DFT results

When Al2GaAsSb2 (P3m1, trigonal) (-1.5% (0001) biaxial strain) is calculated with B3PW91, the theoretical direct band gap is 1.149 eV.
When Ga10P8SbAs (Pm, monoclinic) is calculated with LDA, the theoretical direct band gap is 0.159 eV.
We ran PBE0@PBE on 2H-WTe2 (+1.5% (0001) biaxial strain) and found that its theoretical direct band gap is 2.006 eV.
We ran PBEsol on GaSc2N3 (Immm, orthorhombic) and found that its theoretical direct band gap is 1.653 eV.
When ordered AlAs0.5Sb0.5 (R3m, rhombohedral) (-1.5% (0001) biaxial strain) is calculated with HSE06@PBE, the theoretical direct band gap is 1.041 eV.
When ordered Hf0.75Zr0.25O2 (C222, orthorhombic) is calculated with PBEsol, the theoretical direct band gap is 4.260 eV.
In experiments on unstrained HgSe (F-43m), the band gap is 0.0 eV (zero-gap material). When cinnabar-type HgSe (P3121) (+3% biaxial strain in the (10-10) plane) is calculated with HSE06@PBE, the theoretical direct band gap is 1.192 eV.
In the lab, GaFeO3 (Pna21) shows an ordered moment of 3.9 μB (for Fe, Fe1 site). In the lab, GaFeO3 (rhombohedral, R3c) shows a band gap of 2.26 eV (film, nanostructure, UV-vis absorption). We ran PBEsol0 on GaFeO3 (R32, rhombohedral) and found that its theoretical direct band gap is 4.557 eV and its maximum spin magnetic moment on a single atom is 3.928 μ_B.
When In3Ga2ScN6 (Cm, monoclinic) is calculated with HSEsol, the theoretical direct band gap is 1.867 eV.
When NaLi7O4 (Cm) (+0.5% biaxial strain in the (010) plane) is calculated with PBE, the theoretical direct band gap is 4.327 eV.
When SnZrSSe3 (P3m1, trigonal) (+1.2% (0001) biaxial strain) is calculated with HSE06@PBE, the theoretical direct band gap is 1.843 eV.
As measured, unstrained GaSe (P63/mmc) has a smallest direct gap of 1.97 eV (powder, diffuse reflectance). When 2H beta-GaSe (-2.25% (0001) biaxial strain) is calculated with GW (G₀W₀@PBEsol), the theoretical direct band gap is 2.304 eV.
We ran PBE0 on InScAl2N4 (I-4m2, tetragonal) and found that its theoretical direct band gap is 4.129 eV.
We ran HSE06@PBE on Ta2LiNaO6 (R32, rhombohedral) and found that its theoretical direct band gap is 4.925 eV.
When a 2D sheet of WSe2 is calculated with GFN1-xTB (tight binding), the theoretical direct band gap is 2.042 eV.
We ran GW (G₀W₀@PBE) on cubic perovskite ZrSrO3 and found that its theoretical direct band gap is 5.269 eV.
We ran r²SCANh on LuGaO3 (R3, rhombohedral) (using the GaScO3 cell parameters) and found that its theoretical direct band gap is 5.275 eV.
In experiments on CdTe (F-43m), the band gap is 1.47 eV (300 K). We ran HSE06 on zinc-blende CdTe (F-43m) and found that its theoretical direct band gap is 1.175 eV.
When Zr2GeSiO8 (P3) (-1.5% uniaxial strain along [11-20]) is calculated with PBE+SOC, the theoretical direct band gap is 4.874 eV.
When HfMoO5 (I4mm) is calculated with PBEsol, the theoretical direct band gap is 0.926 eV.
We ran r2SCAN on Ca2In2O5 (Ima2) (+1% biaxial strain in the (001) plane) and found that its theoretical direct band gap is 1.352 eV.
We ran HSE06 on TaAlO4 (P-4m2, tetragonal) (under 4.5 GPa) and found that its theoretical direct band gap is 4.615 eV.
When PbK2As2 (Ibam, orthorhombic) is calculated with HSE06@PBE, the theoretical direct band gap is 0.998 eV.
We ran HSE06@PBE on a sheet of Mo2SSe3 and found that its theoretical direct band gap is 2.084 eV.
When InTl2I3 (Cmmm, orthorhombic) is calculated with LDA, the theoretical direct band gap is 1.075 eV.
Measurements on KF (Fm-3m) find a band gap of 10.7 eV (rocksalt). We ran HSE06@PBE on B1 KF and found that its theoretical direct band gap is 8.392 eV.
We ran HSE06@PBE on Ca2BaF6 (P-3m1, trigonal) (-0.8% (0001) biaxial strain) and found that its theoretical direct band gap is 8.961 eV.
We ran PBE0@PBE on Li7AgO4 (R-3m, rhombohedral) and found that its theoretical direct band gap is 4.837 eV.
In experiments on CaO (Fm-3m), the smallest direct gap is 6.88 eV (NaCl type, single crystal, 2 K, direct gap at X point). When rock-salt CaO (Fm-3m) is calculated with PBEsol, the theoretical direct band gap is 3.941 eV.
As measured, NbLiO3 (R3c) has a smallest direct gap of 4.3 eV (single crystal, 298 K, direct transition). We ran PBE0 on NbLiO3 (Amm2, orthorhombic) and found that its theoretical direct band gap is 5.512 eV.
When ordered Hf0.25Zr0.75S2 (P1, triclinic) is calculated with PBEsol, the theoretical direct band gap is 0.909 eV.
We ran LDA on 3R-MoS2 (under 1 GPa) and found that its theoretical direct band gap is 1.806 eV.